First-principles data

A neutral C interstitial in AlZn (P4/nmm) (32 atoms per supercell) was studied in r2SCAN+rVV10 (remark: doubtful), where its D(E) averaged from about 0.4 eV below to about 0.4 eV above EF equals 0.295 states/eV per atom.
β-Co was studied in r2SCAN meta-GGA, where its D(E) averaged from about 0.4 eV below to about 0.4 eV above EF equals 0.766 states/eV per atom, its spin polarization near the Fermi level equals -68.76 % and its maximum local spin moment equals 1.914 μB. In experiments on Co (cubic close-packed (fcc), nanocrystalline, Fm-3m), the ordered moment is 1.8 μB (film, 21.6 nm, for Co, 300 K, SQUID magnetometry).